* AgAl3 [#166]: r²SCAN (remark: doubtful) mean Fermi velocity 10.15 10⁵ m/s
* Pt3NiSi4 [#6], Sb_Si defect (next to 2 Ni, 4 Pt and 2 Si), Sb doping level: 25%: rSCAN density of states within about 0.4 eV of the Fermi level 0.303 states/eV per atom
* α-Fe, (001)-oriented surface, 5.6 Å thin film: optB88-vdW net magnetic moment 2.61 μB per atom
* Ga4AlPAs4 [Cm], (010) surface, 4.0 Å film: HSE06@PBE electron affinity 3.40 eV
* TiNbSi4 [F222], Zr substituting for Nb, 1 in 6: LDA density of states within about 0.4 eV of the Fermi level 0.272 states/eV per atom
* WMoN2 [#58], (100)-oriented surface, 7.4 Å thin film: PET-OMAD-S (machine-learned potential) surface energy 2.12 J/m²
* TiSiO4 [#13], (001)-oriented surface, 8.9 Å thin film: PBEsol mean distance to the nearest neighbour 1.798 Å, distance between the film's outermost nuclei 7.498 Å, shortest distance between two atoms 1.735 Å
* Hf2Zr2Te4SSe3, freestanding sheet: PBEsol density of states within about 0.4 eV of the Fermi level 0.213 states/eV per atom, energy of mixing from Hf2Zr2S5Se3 and Hf2Zr2Te5Se3 as such sheets 4.753 meV/atom
* HfTiSe2Te2 [#156]: r²SCAN+rVV10 (remark: doubtful) density of states within about 0.4 eV of the Fermi level 0.241 states/eV per atom
* CoPtSi2 [Pmn21]: PBEsol lattice constant a 3.421 Å, lattice constant b 5.246 Å, lattice constant c 5.872 Å
* AuCu2 [#164], (11-20)-oriented surface, 5.6 Å thin film: PBE (remark: doubtful) density of states within about 0.2 eV of the Fermi level 0.440 states/eV per atom
* Pt3Se4Te2 [#156], freestanding sheet, 2 ML: vdW-DF-cx (remark: doubtful) work function 4.87 eV
* Ti2Fe4SnC [P4/mmm]: r²SCAN calculated band gap 0.00 eV
* FeCoSi2 [#4], (100)-oriented surface, 4.4 Å thin film: r²SCAN (remark: doubtful) work function 4.43 eV
* diamond-cubic Ge [#227]: GFN1-xTB (tight binding) bulk modulus 70 GPa [measured: bulk modulus = 75 GPa (diamond, 300 K)]
* Ti2GeSi3 [#5], (100)-oriented surface, 8.5 Å thin film: PBE surface energy 1.66 J/m²
* wurtzite CdS [#186], (11-20)-oriented surface, 8.4 Å thin film: HSE06@PBE ionization potential 6.80 eV [measured: CdS (P63mc): ionisation energy = 7.26 eV (photoemission)]
* TiAl [#12], (010)-oriented surface, 4.4 Å thin film: PBE calculated band gap 0.00 eV [measured: bulk TiAl (P4/mmm): band gap = 0 eV (metallic, no gap)]
* PdNi3, (110) film, about 8 Å thick ({111} on the underlying cubic axes), with Pt for the outermost Pd: PBE net magnetic moment 0.62 μB per atom
* In4Se3S [#6], freestanding sheet, 1-layer: r²SCAN+D3(BJ) mean distance to the nearest neighbour 2.600 Å, height between the outermost atoms 5.378 Å, lattice constant a 3.978 Å, lattice constant b 6.885 Å
* YFe2B2 [#139]: PET-OMat-S (machine-learned potential) volume 12.3 Å³ per atom
* cinnabar-type HgTe, (10-10)-oriented surface, 14.3 Å thin film: PBEsol surface energy 0.28 J/m²
* InGaO3 [R-3], (0001) surface, 18.6 Å film: HSE06@PBE calculated band gap 3.47 eV [measured: bulk InGaO3 (β-Ga2O3 type, C2/m): band gap = 3.3 eV (approximate)]
* Mg4ZnO5 [#71], (001)-oriented surface, 15.1 Å thin film: SevenNet-l3i5 (machine-learned potential) surface energy 2.06 J/m²
* TiAsCl, freestanding sheet: RPBE (remark: doubtful) ionization potential 4.89 eV
* Mg3Cd2BeZn2S8 [#35]: PBE (remark: doubtful: it includes the strain energy of another functional's geometry) energy of mixing from Mg3Cd2Zn3S8 and Mg3Cd2Be3S8 in the Cmm2 structure -5.319 meV/atom
* CdZn2Te3 [#156], (11-20)-oriented surface, 8.7 Å thin film: PBE0@PBE calculated smallest direct gap 3.268 eV
* Al2GaAs3 [I-4m2], (100) surface, 6.0 Å film: HSE06 calculated band gap 0.85 eV
* GaB5As6 [#8], Se_As defect (site 5 of 6), substituted fraction x = 1/18: LDA (remark: doubtful: it includes the strain energy of another functional's geometry) substitution energy 1.38 eV
* Zn3S2Se [#156]: PBEsol lattice constant a 3.852 Å, lattice constant c 18.92 Å
* Sn2TiSiO8 [Immm]: PBE formation energy -2.14 eV per atom
* MgHg2 [#12], (001)-oriented surface, 20.3 Å thin film: PBE (remark: doubtful: it includes the strain energy of another functional's geometry) surface energy 0.96 J/m²